SevenNet-0 (machine-learned potential) gives Ba1 Fe4 Se8 Sr1 (#83) (remark: not the ground state) an incompressibility of 17 GPa. r2SCAN predicts that an atomically thin sheet of Hf2 S2 Se1 Te1 (#6) (1-layer-thick film) (remark: doubtful: it includes the strain energy of another functional's geometry) has a ΔEf of -1.52 eV atom⁻¹. HSE06 predicts that a B1 Ni2 Pd1(001) slab (#63) (d_slab = 13.3 Å) has a work function Φ of 4.11 eV. HSE06 predicts that an Ag1 S1 Se2 Sr1 Y1(110) slab (#63) (d_slab = 3.9 Å) has a calculated minimum direct band gap of 2.054 eV. r2SCAN+SOC gives Al1 Si2 Zr2 (#15) a D(E) averaged from about 0.2 eV below to about 0.2 eV above EF of 0.426 states/eV per atom. rVV10+U+SOC gives the (001) surface of Cd2CuP2O8 (P-1) (6.5 Å film) a largest single-site spin moment (m_max) of 0.709 μ_B and a maximum absolute m_orb over all atomic sites of 0.102 μ_B. In experiments on undoped LaNbO4 (monoclinic fergusonite, C2/c), the band gap is 4.35 eV (powder, UV-vis diffuse reflectance). PBEsol gives As substituting for Nb in LaNbO4 (I41/a) (12.5% As) a calculated largest energy gap near the Fermi level of 4.148 eV and a calculated electronic gap between occupied and empty levels of 4.148 eV. vdW-DF gives the (101) surface of CrIr (P4/mmm) (6.4 Å film) (remark: doubtful) a D(E) averaged from about 0.2 eV below to about 0.2 eV above EF of 1.162 states/eV per atom, an electron spin polarization in an energy window around EF of -7.90 % and a largest single-site spin moment (m_max) of 1.762 μ_B. r2SCAN predicts that a Ge1 Ir1 Ti1(11-20) slab (#187) (d_slab = 10.6 Å) has a work function Φ of 4.61 eV. PBEsol gives a Co3 Ni2 Pd1(110) slab (#123) (d_slab = 5.3 Å) a work function Φ of 4.91 eV. WC gives Ge1 Hf1 V1 (#129) (remark: doubtful: it includes the strain energy of another functional's geometry) a ΔEf of -0.67 eV atom⁻¹. MACE-MPA-0 (machine-learned potential) predicts that substitutional lutetium on the molybdenum site (Lu_{Mo}) in beta-MoGe2 (substitution level 1/9) has a substitution energy of -0.03 eV. r2SCAN predicts that a thin (110)-oriented layer of Ge1 Si5 W3 (ca. 9 Å thick) has a work function Φ of 4.36 eV. HSE06 predicts that ordered Cd0.25Hg0.75Te (#160) has a calculated electronic gap between occupied and empty levels of 0.194 eV. HSE06 gives the (100) surface of Ir3Ni (I4/mmm) (7.5 Å film) (remark: doubtful: it includes the strain energy of another functional's geometry) a surface energy per unit area of 3.14 J m⁻². r2SCAN+rVV10 predicts that a Mo1 V1(110) slab (#221) (d_slab = 6.4 Å) has a D(E) averaged from about 0.2 eV below to about 0.2 eV above EF of 1.188 states/eV per atom. r2SCAN predicts that Ag2 O6 P1 Ta1 (#12) has a CBM effective mass of 0.57 m0. MACE-MPA-0 (machine-learned potential) gives Br2 Cl4 Rb2 V1 (#139) a ΔEf of -1.60 eV atom⁻¹. N12 predicts that Se6 Sn1 V1 Zr1 (#8) has a magnetic moment of 0.11 μ_B/atom. r2SCAN+rVV10 gives a Fe1 Si2 Ti2(010) slab (#12) (d_slab = 3.7 Å) (remark: doubtful: it includes the strain energy of another functional's geometry) a surface energy per unit area of 2.71 J m⁻². r2SCAN gives Mg6Ir2Ag (P-3m1) a length of lattice vector a of 4.558 angstrom, a unit-cell edge length c of 8.493 angstrom, a theoretical density of 6.935 g/cc, a nearest-neighbor distance averaged over all atoms of 2.685 angstrom and a minimum atomic pair distance r_min of 2.603 angstrom. rev-vdW-DF2 gives a (100) film of V4Rh5 (about 8 Å thick ({110} on the underlying cubic axes)) a work function Φ of 4.59 eV. PBEsol predicts that the (100) surface of AuIn6Bi2 (P2/m) (13.4 Å film) has a work function Φ of 4.12 eV. PBEsol predicts that a neutral rubidium vacancy (Vac_{Rb}) in Rb1 Se2 V1 (#70) (simulation box of 32 atoms) has an average displacement of first-nearest-neighbor atoms away from the defect site of 0.026 angstrom and a largest host-atom relaxation distance of 0.165 angstrom.